crystal, symmetry, system, lab value, method, remark, result
Pr4SiSe3, I4/mmm, -, -, DFT (r2SCAN), -, density 6.19 g/cm³; energy above competing phases -4 meV/atom; states at Fermi level 0.36 per eV per atom
orthorhombic ScTi₂N₃, "Immm, #71", -, -, anisotropic Eliashberg theory in r²SCAN, -, superconducting temperature by anisotropic Eliashberg theory in r2SCAN 4.7 K
cubic KClO₄, "F4̄3m, #216", -, -, hybrid DFT (HSE06), -, net magnetic moment 0.00 μB per atom
Zn2VO4, Imma, -, -, Boltzmann equation in r²SCAN+U, without scattering by spins, ratio of the best direction's lattice thermal conductivity to the worst's at 300 K by the Boltzmann equation in r2SCAN+U 1.50; lattice thermal conductivity in its worst direction at 300 K by the Boltzmann equation in r2SCAN+U 5.78 W/(m K); mean lattice thermal conductivity in r2SCAN+U at 300 K 6.84 W/(m K)
tetragonal LiPtPb₄, "I4/mcm, #140", -, -, DFT (r2SCAN), -, formation energy -0.23 eV per atom
β-K2SO4-type Ba₂SiO₄, -, "gap: HSE06, wavelength: 589, thickness: 500", "refractive index 1.83 (at 589 nm, greatest principal value, immersion)", "an independent-particle absorption spectrum (r²SCAN, shifted to HSE06's gap)", -, calculated height of the onset of absorption above the band gap 0.28 eV; refractive index at 589 nm 1.82; birefringence at 589 nm 0.025
brownmillerite Ba₂In₂O₅, -, "gap: own, wavelength: 589, thickness: 500", -, DFT (r2SCAN), -, calculated height of the onset of absorption above the band gap 0.82 eV; calculated Kane energy of the transition across the least direct gap 0.00 eV; refractive index at 589 nm 2.06; birefringence at 589 nm 0.095
orthorhombic GaPSe₂S₂, "P222, #16", -, -, DFT (r2SCAN), -, density 3.04 g/cm³; energy above competing phases 37 meV/atom; cohesive energy 3.27 eV/atom